DFT results

Crystal, Symmetry, System, Functional, Remark, Result, experiment
MnS2O6F2 (manganese(II) fluorosulfate), "P-3, No. 147", "ultrathin sheet, thickness of 2 layers", rVV10, -, energy of cleavage 0.21 J/m2, -
Ba5Ca, Amm2, "neutral Ca vacancy, 36-atom cell", HSE06, -, average DOS within approximately ±0.4 eV of the Fermi level 1.374 states/eV per atom, -
Ba1 Si2 Zn2, "I4/mmm, No. 139", "neutral O interstitial, 25-atom supercell, referenced to the pure elements", GGA-PBEsol, -, formation energy -2.41 eV, -
Mo1 Nb3 Ni1 Ti1, "I4/mmm, No. 139", -, r2SCAN+rVV10, -, enthalpy of formation -0.11 eV per atom, -
NiCu, I41/amd, "(001) surface, 8.7 Å film", r²SCAN, doubtful, specific surface energy 2.09 J/m2, -
Al3 Ru1 Sn2 Y3, "P-62m, No. 189", -, PET-MAD-S 1.6 (machine-learned potential), without LO-TO splitting, highest-frequency Γ mode without LO–TO splitting 351 cm⁻¹, -
Ba2 In1 Sr1, "I-4, No. 82", "(1 0 0) surface plane, 14.1 Å slab", rev-vdW-DF2, -, work function φ 2.41 eV, -
CaRhSb2, R3m, "(11-20) surface, 8.5 Å film", HSE06, -, E_vac − E_CBM 3.78 eV, -
SrThBr6, -, "I substituting for Br (next to 2 Th) in a sheet, 1 in 24", HSE06, -, substitution energy E_sub 0.62 eV, -
ordered Ta0.5Nb0.5Co2, "Cmc21, No. 36", -, GGA-PBEsol, doubtful, magnetization M 0.09 μ_B/atom, -
ScCo, Pm-3m, "(110) surface, 6.5 Å film", r²SCAN, -, work function φ 3.96 eV, -
Ni1 Si2 Ti1 V2, "R-3m, No. 166", "(11-20) surface plane, 7.4 Å slab", r²SCAN, -, average DOS within approximately ±0.2 eV of the Fermi level 0.875 states/eV per atom, -
Co6 Ir1 Ta1, "P4/mmm, No. 123", "substitutional In on the Ir site, site fraction 1/4", GGA-PBEsol, -, average DOS within approximately ±0.4 eV of the Fermi level 1.386 states/eV per atom; degree of spin polarisation around E_F 1.26 %; net spin magnetic moment per cell 9.206 μ_B; largest on-site spin moment 0.767 μ_B, -
C1 Cr1 N1 Zr1, "R3m, No. 160", "neutral Zr vacancy, 28 atoms per supercell", HSE06, not the ground state, average DOS within approximately ±0.4 eV of the Fermi level 0.148 states/eV per atom; degree of spin polarisation around E_F 86.93 %; net spin magnetic moment per cell 17 μ_B; largest on-site spin moment 2.678 μ_B, -
Rb2 Sc1 Se4 Y1, "P2/m, No. 10", "substitutional Zr on the Sc site, site fraction 1/4", HSE06, -, computed maximum gap around the Fermi energy 1.651 eV; computed energy separation between the highest filled and lowest empty states 0.580 eV; net spin magnetic moment per cell 1 μ_B; largest on-site spin moment 0.548 μ_B, -
O1 Pb2 Ti6, "P-3m1, No. 164", "(10-10) surface plane, 10.3 Å slab", r²SCAN, -, specific surface energy 1.33 J/m2, -
A15 Ti3Au, -, -, HISS, -, average DOS within approximately ±0.4 eV of the Fermi level 0.624 states/eV per atom, -
Mg1 Ni1 Zn11, "P-1, No. 2", -, BEEF-vdW, "doubtful: the k-mesh, or the interpolation on it, may be too coarse", average DOS within approximately ±0.4 eV of the Fermi level 0.315 states/eV per atom, -
I2 S2 Zr1, "P-1, No. 2", "ultrathin sheet, 1 layer thick", HISS, -, computed E_g^dir 2.785 eV, -
CrZn4Ir4, Cm, -, MGGAC, -, magnetization M 0.23 μ_B/atom, -
YRhGa, Pnma, "(010) surface, 4.3 Å film", HSE06, doubtful: it includes the strain energy of another functional's geometry, specific surface energy 1.42 J/m2, -
B2 Ir1 La1 Ru1, "I-4m2, No. 119", "(1 0 0) surface plane, 7.8 Å slab", r2SCAN+SOC, -, average DOS within approximately ±0.2 eV of the Fermi level 0.483 states/eV per atom, -
B2 Pt5, "P-1, No. 2", -, r2SCAN+SOC, -, average DOS within approximately ±0.4 eV of the Fermi level 0.380 states/eV per atom, -
F3 K1 O1 Te1, "P21, No. 4", "neutral F vacancy (site 1 of 3), 24 atoms per supercell", HSE06, doubtful, largest on-site spin moment 0.121 μ_B, -
Heusler Co2MnGa, "Fm-3m, No. 225", -, TM, -, average DOS within approximately ±0.4 eV of the Fermi level 0.643 states/eV per atom; degree of spin polarisation around E_F 56.06 %; largest on-site spin moment 2.644 μ_B, "ordered moment 3 μB (L21, for Mn)"
β-magnesium molybdate, "C2/m, No. 12", "substitutional Cu on the Mg site (site 1 of 2), site fraction 1/4", r2SCANh, doubtful, computed maximum gap around the Fermi energy 2.466 eV, "undoped MgMoO4 (C2/m): band gap 4.97 eV (single crystal, optical absorption edge)"
Ge2 Pt2 Zn1, "P-3m1, No. 164", "(10-10) surface plane, 11.2 Å slab", HISS, doubtful: it includes the strain energy of another functional's geometry, specific surface energy 1.23 J/m2, -
C5 Ta2 W1 Zr2, "C2/m, No. 12", "(1 0 0) surface plane, 18.4 Å slab", r²SCAN, -, average DOS within approximately ±0.2 eV of the Fermi level 0.271 states/eV per atom, -
Ba1 Co1 O8 V2, "P-3, No. 147", "(10-10) surface plane, 8.9 Å slab", LDA, doubtful: it includes the strain energy of another functional's geometry, specific surface energy 0.82 J/m2, -
ordered Sc0.25In0.5Al0.25N, "R3m, No. 160", "(11-20) surface plane, 6.3 Å slab", r2SCAN+D3(BJ)-ATM, -, specific surface energy 2.19 J/m2, -
C5 Nb2 Ta2 Ti1, "C2/m, No. 12", -, LDA, -, average DOS within approximately ±0.4 eV of the Fermi level 0.328 states/eV per atom, -
B2 Rh5 Sc2 Si1, "P4/mbm, No. 127", "substitutional C on the B site, site fraction 1/8", r2SCAN+SOC, -, average DOS within approximately ±0.4 eV of the Fermi level 0.259 states/eV per atom, -